Computed values

compound	symmetry	experiment	functional	calculated VBM–CBM gap [eV]
BaCu2O4	P4/mnc	-	HSE06	2.90
MgIn	P4/mmm	-	r2SCAN+rVV10	0.00
Si3Se2S4	Fdd2	-	HSE06	3.53
BiB3O6	Pca21	BiB3O6 (C2): band gap 4.55 eV (single crystal)	HSE06	5.50
TiGe3O8	Immm	-	evGW0	4.59
Zn5Ga12O2N14	Pm	-	r2SCAN	0.98
LaGaAs2	Cmc21	-	DD-r2SCANH with spin-orbit coupling	0.94
K2Hf3O6(O2)	C2/m	-	HSE06	3.60
HfTi$_3$Ir$_4$GeSb$_3$	P$\bar{4}$3m, #215	-	r2SCAN	0.00
K$_8$Bi$_3$Ta$_5$O$_{24}$	C2/m, #12	-	HSE06	3.10
Al$_2$Rh$_4$O$_9$	P$\bar{3}$c1, #165	-	HSE06	3.14
Se$_2$S	P2/c, #13	-	HSE06	1.97